{"compound": "In5AlN6", "space_group": "Cm", "method": "DFT (PBE)", "calculated energy band gap [eV]": 0.20}
{"compound": "Pt3NiSi4", "space_group": "Cmc21", "method": "DFT-LDA", "N(E) within ~0.4 eV of E_F [states/eV per atom]": 0.259}
{"compound": "Cu3Au-type Pt3Ge", "method": "DFT (PBEsol)", "volume [Å^3/atom]": 15.0}
{"compound": "InBi", "space_group": "Pmmn", "system": "-1% biaxial strain in the (001) plane", "method": "r2SCAN+D4", "calculated energy band gap [eV]": 0.00}
{"compound": "TiAg", "space_group": "P-6m2", "system": "at 7.5 GPa", "experimental value": "TiAg (P4/mmm) at ambient pressure: volume = 17.17 Å³/atom (diffraction)", "method": "DFT (PBEsol)", "volume [Å^3/atom]": 15.5}
{"compound": "Sr3HfSnO7", "space_group": "I4mm", "method": "DFT (PBE)", "formation enthalpy [eV per atom]": -2.75}
{"compound": "ZrTi3O8", "space_group": "P2", "system": "-1.6% uniaxial strain along [001]", "method": "GFN1-xTB (tight binding)", "hole effective mass m_h* harmonically averaged over directions [mₑ]": 1.316, "elastic strain energy [meV atom⁻¹]": 1.500, "tension-positive uniaxial stress [GPa]": -3.139}
{"compound": "Ba2LaAg5S6", "space_group": "C2/m", "system": "+2.4% biaxial strain in the (001) plane, other dimensions held", "method": "DFT (PBEsol)", "mean nearest-neighbour distance [Å]": 2.624, "minimum first-shell distance around Ag [Å]": 2.386, "longest center-to-vertex distance in the Ag coordination polyhedron [Å]": 2.995}